{"formula": "Ti2TaMo6", "sg": "C2/m", "case": "(100) surface, 7.7-Å-thick slab", "xc": "HISS", "calculated energy gap [eV]": 0.00}
{"formula": "La8P3Se5", "sg": "R-3m", "case": "neutral vacancy on the Se sublattice (site 2 of 3), 32-atom cell, chemical potentials of the pure elements", "xc": "LDA", "remark": "doubtful: it includes the strain energy of another functional's geometry", "E_form [eV]": 4.92}
{"formula": "ScAgZn2", "sg": "Fm-3m", "xc": "HSE12s", "D(E) averaged from about 0.2 eV below to about 0.2 eV above EF [states/eV per atom]": 0.315, "average vF [10⁵ m/s]": 7.064}
{"formula": "HfIr2Zn", "sg": "Fm-3m", "case": "(110) surface, 6.6-Å-thick slab", "xc": "optB86b-vdW", "vacuum work function [eV]": 4.73}
{"formula": "rock-salt HfN", "sg": "Fm-3m", "xc": "AM05", "D(E) averaged from about 0.4 eV below to about 0.4 eV above EF [states/eV per atom]": 0.295}
{"formula": "Zr2SeS", "sg": "Pc", "xc": "SevenNet-0+D3(BJ) (machine-learned potential)", "cell volume per atom [Å³ per atom]": 18.6}
{"formula": "Ba2IrZn6", "sg": "P-3m1", "xc": "PET-OMat-S (machine-learned potential)", "remark": "doubtful: it relaxed to a cell whose proportions differ from the given one's by over 8%", "elastic stiffness constant C44 [GPa]": 16.79, "maximum phonon frequency at Γ (simulation cell) [cm-1]": 205.8, "ν_VRH": 0.301, "longitudinal wave speed cL in a polycrystal [km s⁻¹]": 2.828, "transverse acoustic velocity vT in polycrystalline form [km s⁻¹]": 1.509, "Debye temperature derived from elastic moduli [K]": 173.1}
{"formula": "Ga9TeSe5S3", "sg": "P3", "case": "two widely spaced dopants", "xc": "SCAN", "remark": "doubtful: it includes the strain energy of another functional's geometry", "defect–defect interaction energy (negative if attractive) [eV]": -0.009}
{"formula": "Ni2Fe2CoPd2", "sg": "Pm", "xc": "r²SCAN", "remark": "doubtful: it includes the strain energy of another functional's geometry", "E_mix (ref. Ni2Fe2Co3 and Ni2Fe2Pd3, both R3m) [meV atom⁻¹]": 23.51}
{"formula": "Sr2TiRuO6", "sg": "P4/mmm", "xc": "MS2", "D(E) averaged from about 0.4 eV below to about 0.4 eV above EF [states/eV per atom]": 0.370}
{"formula": "zinc-blende magnesium telluride", "case": "Zr at the Mg position, on 1 of 16 sublattice sites", "xc": "r²SCAN", "calculated width of the largest electronic gap close to EF [eV]": 2.147, "calculated HOMO-LUMO gap [eV]": 0.856, "experimental value": "undoped MgTe (F-43m): band gap = 3.5 eV (quoted in the Experimental column of Table 1)"}
{"formula": "HfNi2Si2", "sg": "I4/mmm", "case": "Ge at the Si position, on 1 of 18 sublattice sites", "xc": "GGA-PBEsol", "D(E) averaged from about 0.4 eV below to about 0.4 eV above EF [states/eV per atom]": 0.540}
{"formula": "GeS2 (germanium disulfide)", "sg": "I-42d", "case": "Mg at the Ge position, on 1 of 10 sublattice sites", "xc": "HSE", "remark": "doubtful: it includes the strain energy of another functional's geometry", "substitutional energy [eV]": 1.57}
{"formula": "Fr2Zn2Te3", "sg": "C2/m", "case": "(010) surface, 4.5-Å-thick slab", "xc": "mBEEF", "remark": "doubtful: the cells may differ in a second way, such as a distortion that only some of them made, so their differences needn't come from the stated change", "valence band maximum below the vacuum level [eV]": 4.64}
{"formula": "Ag5Al7", "sg": "Pm", "xc": "HSEsol", "D(E) averaged from about 0.4 eV below to about 0.4 eV above EF [states/eV per atom]": 0.272}
{"formula": "LaFeAl2O6", "sg": "R3", "case": "F at the O position (site 1 of 2), F doping level: 16.7%", "xc": "DSH", "remark": "not the ground state", "calculated HOMO-LUMO gap [eV]": 4.795, "cell spin magnetic moment [Bohr magnetons]": 4, "largest local spin magnetic moment μ_spin [Bohr magnetons]": 3.634}